Simulation summary

According to HSE06@PBE, a free-standing 2D crystal of AsBiSeTe2 in R3m, rhombohedral (number of layers: 2) (remark: doubtful) has an electron affinity of 4.41 eV.
According to PBE+D4, the (11-20) surface of InGaAsSb in P3m1 (6.6 Å film) has an electron affinity of 4.27 eV.
According to PBEsol, a free-standing 2D crystal of PtS2Se6Sn3 (remark: doubtful) has an electron affinity of 4.96 eV.
At the HSE06@PBE level, the (11-20) surface of Li2TaNbO6 in R-3 (10.4 Å film) (remark: doubtful: the cells may differ in a second way, such as a distortion that only some of them made, so their differences needn't come from the stated change) shows an electron affinity of 2.89 eV.
At the PBE level, a (100) film of HfO2 (about 9 Å thick) shows an electron affinity of 1.79 eV.
According to PBE, the (11-20) surface of InAlPSb in R3m (8.6 Å film) has an electron affinity of 3.96 eV.
At the PBEsol+D3(BJ) level, a (111)-oriented surface of cubic strontium fluoride (6.8 Å slab) shows an electron affinity of 1.42 eV.
At the HSE06@PBE level, a free-standing 2D crystal of CdI2-type hafnium disulfide (number of layers: 3) shows an electron affinity of 4.86 eV.
At the PBEsol level, a (100)-oriented surface of Li2GeO3 (lithium metagermanate) in Cmc2_1, orthorhombic (14.5 Å slab) shows an electron affinity of 2.31 eV.
At the PBE+D3(BJ) level, a free-standing 2D crystal of MoSSe in P3m1, trigonal (number of layers: 4) (remark: doubtful) shows an electron affinity of 5.82 eV.
According to PBE0@PBE, a sheet of Sb2Se3 in Pnma (1 layer) has an electron affinity of 3.82 eV. Measurements on Sb2Se3 (Pnma) find an electron affinity of 4.15 eV.
At the r2SCAN level, a (100)-oriented surface of ordered AlP0.6Sb0.4 in I-4m2, tetragonal (8.1 Å slab) shows an electron affinity of 4.27 eV.
At the PBE level, a (110)-oriented surface of zincblende aluminum phosphide (5.8 Å slab) shows an electron affinity of 5.17 eV.
According to RPBE, a sheet of 3R-MoS2 in R3m (5 layers) (remark: doubtful) has an electron affinity of 4.09 eV. In experiments on MoS2 (P63/mmc), the electron affinity is 4 eV.
At the PBE level, a (11-20)-oriented surface of Al4As3InP2 in R3m, rhombohedral (6.0 Å slab) shows an electron affinity of 5.09 eV.
According to PBE, the (110) surface of YScN2 in P4/mmm (21.3 Å film) has an electron affinity of 3.15 eV.
At the HSE06 level, a free-standing 2D crystal of ordered Bi2Se0.5Te2.5 in P2/m, monoclinic (1 layer thick) shows an electron affinity of 4.33 eV.
At the PBE level, a (001)-oriented surface of TiO2 (titanium dioxide) in Pnma, orthorhombic (13.5 Å slab) shows an electron affinity of 3.91 eV. As measured, TiO2 (phase not stated) has an electron affinity of 4.2 eV (approximate, solar cell photoanode).
According to PBE, the (010) surface of TaNbO5 in P21/m (5.8 Å film) has an electron affinity of 3.83 eV.
At the PBEsol level, a (11-20)-oriented surface of ordered In0.2Ga0.8Sb in R3m, rhombohedral (8.8 Å slab) shows an electron affinity of 4.03 eV.
At the PBE+D3(BJ) level, a (110)-oriented surface of rutile zinc fluoride (6.8 Å slab) shows an electron affinity of 4.93 eV.
At the r2SCAN level, a (100)-oriented surface of ordered Ge0.5Si0.5O2 in P-42_1m, tetragonal (4.4 Å slab) shows an electron affinity of 3.85 eV.
At the r2SCAN level, the (110) surface of zinc-blende ZnS in F-43m (5.7 Å film) shows an electron affinity of 3.37 eV. Experiment gives the (110) surface of ZnS (F-43m) an electron affinity of 3.8 eV ((110) face, photoemission ionisation energy minus band gap).
According to r2SCAN, a (001)-oriented surface of Ge (germanium) (7.1 Å film with H-terminated surfaces) has an electron affinity of 3.21 eV.